cubic HfCu4Cd (F-43m, #216) by hybrid DFT (HSE06) → minimum optical phonon frequency ω_min at the Γ point (imaginary modes negative) 108.4 cm^-1
rhombohedral Hf3Ru4Sb (R-3m, #166) by SevenNet-0 (machine-learned potential) → minimum optical phonon frequency ω_min at the Γ point (imaginary modes negative) 59.60 cm^-1
hexagonal La2N (P6_3mc, #186) by PET-OMat-S (machine-learned potential) → minimum optical phonon frequency ω_min at the Γ point (imaginary modes negative) -50.69 cm^-1
orthorhombic Zr2CoSi2 (Immm, #71) by PET-OMat-S (machine-learned potential) → minimum optical phonon frequency ω_min at the Γ point (imaginary modes negative) 174.2 cm^-1
ZrRh8 (I4/mmm) by GFN1-xTB (tight binding) → minimum optical phonon frequency ω_min at the Γ point (imaginary modes negative) 65.50 cm^-1
tetragonal Hf2MnIr2NiAl2 (P-4m2, #115) by DFT (PBEsol) → minimum optical phonon frequency ω_min at the Γ point (imaginary modes negative) 93.40 cm^-1
orthorhombic La5P4Sb (Immm, #71) by PET-OMat-S (machine-learned potential) → minimum optical phonon frequency ω_min at the Γ point (imaginary modes negative) 57.47 cm^-1
triclinic C22H18Cl2N2Pd (P-1, #2), under 6 GPa pressure by r2SCAN+D3(BJ) → minimum optical phonon frequency ω_min at the Γ point (imaginary modes negative) 73.66 cm^-1
WNi3 (P21/m) by MACE-MPA-0 (machine-learned potential) → minimum optical phonon frequency ω_min at the Γ point (imaginary modes negative) 84.22 cm^-1
InGaSeTe (P-6m2) by MACE-MPA-0+D3(BJ) (machine-learned potential) → minimum optical phonon frequency ω_min at the Γ point (imaginary modes negative) 22.51 cm^-1
cubic NbMnFeGa (P-43m, #215) by MACE-MPA-0 (machine-learned potential) → minimum optical phonon frequency ω_min at the Γ point (imaginary modes negative) 135.1 cm^-1
monoclinic Sr4SbPBr2 (P2_1/m, #11) by PET-OMat-S (machine-learned potential) → minimum optical phonon frequency ω_min at the Γ point (imaginary modes negative) 26.74 cm^-1
monoclinic BaSbAs2 (C2/m, #12) by PET-MAD-S 1.6 (machine-learned potential) → minimum optical phonon frequency ω_min at the Γ point (imaginary modes negative) 31.82 cm^-1
Ruddlesden-Popper Sr2TiO4 (I4/mmm, #139), +1.5% (001) biaxial strain, out-of-plane dimension fixed by DFT (PBEsol) → minimum optical phonon frequency ω_min at the Γ point (imaginary modes negative) 67.11 cm^-1, orientationally averaged electronic relative permittivity εr,∞ 5.030, direction-averaged n(0) 2.243, double refraction (ne − no) -0.062; vs measured: unstrained Sr2TiO4 (I4/mmm): electronic permittivity = 4.5 (powder, infrared reflectivity fit)
rhombohedral AgNi7 (R-3m, #166) by SevenNet-l3i5 (machine-learned potential) → minimum optical phonon frequency ω_min at the Γ point (imaginary modes negative) 38.30 cm^-1
orthorhombic Ag2PdO2 (Immm, #71), biaxial ε∥ = +1%, (010) plane by DFT (PBEsol) → minimum optical phonon frequency ω_min at the Γ point (imaginary modes negative) 32.71 cm^-1
rhombohedral CaAlBSnO6 (R3, #146) by PET-OMat-S (machine-learned potential) → minimum optical phonon frequency ω_min at the Γ point (imaginary modes negative) 75.99 cm^-1
Ti3Sn5 (Pmmm) by PET-OMat-S (machine-learned potential) → minimum optical phonon frequency ω_min at the Γ point (imaginary modes negative) 52.40 cm^-1
tetragonal PtCo3Al4 (P4/mmm, #123) by PET-OMat-S (machine-learned potential) → minimum optical phonon frequency ω_min at the Γ point (imaginary modes negative) 65.31 cm^-1
tetragonal Nb2Ti2BiSb (I4mm, #107) by hybrid DFT (HSE06) → minimum optical phonon frequency ω_min at the Γ point (imaginary modes negative) 84.12 cm^-1
rhombohedral Hf2NbCo9 (R-3m, #166) by PET-OMat-S (machine-learned potential) → minimum optical phonon frequency ω_min at the Γ point (imaginary modes negative) 87.22 cm^-1
cubic TaIrAgAl (F-43m, #216) by MACE-MPA-0 (machine-learned potential) → minimum optical phonon frequency ω_min at the Γ point (imaginary modes negative) 44.69 cm^-1
hexagonal HgP2 (P6_3/mmc, #194) by rev-vdW-DF2 → minimum optical phonon frequency ω_min at the Γ point (imaginary modes negative) 15.91 cm^-1
W2TiSi2C5 (P3m1) by PET-OMat-S (machine-learned potential) → minimum optical phonon frequency ω_min at the Γ point (imaginary modes negative) 42.45 cm^-1
cubic USi3 (Pm-3m, #221), biaxial ε∥ = +1%, (001) plane by PET-OMat-S (machine-learned potential) → minimum optical phonon frequency ω_min at the Γ point (imaginary modes negative) 159.6 cm^-1
cubic TiScO3 (Pm-3m, #221) by PET-OMat-S (machine-learned potential) → minimum optical phonon frequency ω_min at the Γ point (imaginary modes negative) -210.5 cm^-1
tetragonal HgWO4 (I4_1/a, #88) by MACE-MPA-0 (machine-learned potential) → minimum optical phonon frequency ω_min at the Γ point (imaginary modes negative) 55.59 cm^-1
tetragonal Rb2UO4 (I4/mmm, #139) by DFT (PBEsol) → minimum optical phonon frequency ω_min at the Γ point (imaginary modes negative) 74.92 cm^-1, orientationally averaged electronic relative permittivity εr,∞ 3.916, direction-averaged n(0) 1.979, double refraction (ne − no) -0.263
monoclinic InSeS (C2/m, #12) by rVV10 → minimum optical phonon frequency ω_min at the Γ point (imaginary modes negative) 53.83 cm^-1
orthorhombic Ba3GeAlSn2 (Imm2, #44) by DFT (PBEsol) → minimum optical phonon frequency ω_min at the Γ point (imaginary modes negative) 42.44 cm^-1
monoclinic Ti2NbAl9 (C2/m, #12) by PET-MAD-S 1.6 (machine-learned potential) → minimum optical phonon frequency ω_min at the Γ point (imaginary modes negative) 128.2 cm^-1
La2NiAlO6 (R-3) by MACE-MPA-0 (machine-learned potential) → minimum optical phonon frequency ω_min at the Γ point (imaginary modes negative) 59.25 cm^-1